Simulation summary

Bi24V2O41 (space group P222) by PBE0 -> enthalpy of formation -1.29 eV atom⁻¹
RuMo2Se4 (space group P-1) by r²SCAN+rVV10 -> enthalpy of formation -0.66 eV atom⁻¹
ZnGaSnSb3 (space group Imm2) by r²SCAN+rVV10 -> enthalpy of formation -0.09 eV atom⁻¹
spinel ZnGa2O4 (space group Fd-3m) by PBEsol -> enthalpy of formation -1.86 eV atom⁻¹
Li4Co3Ti3Nb2O16 (space group Cm) by r2SCAN -> enthalpy of formation -2.55 eV atom⁻¹
orthorhombic SiAs2 (space group Pbam) by r²SCAN+rVV10 -> enthalpy of formation -0.10 eV atom⁻¹ [experimental value: formation enthalpy = -11.1 kJ/mol (298 K, direct synthesis drop calorimetry)]
Y2V2O7 (space group I-4m2) by PBEsol -> enthalpy of formation -3.02 eV atom⁻¹
La2Sn3 (space group P-1) by r2SCAN -> enthalpy of formation -0.84 eV atom⁻¹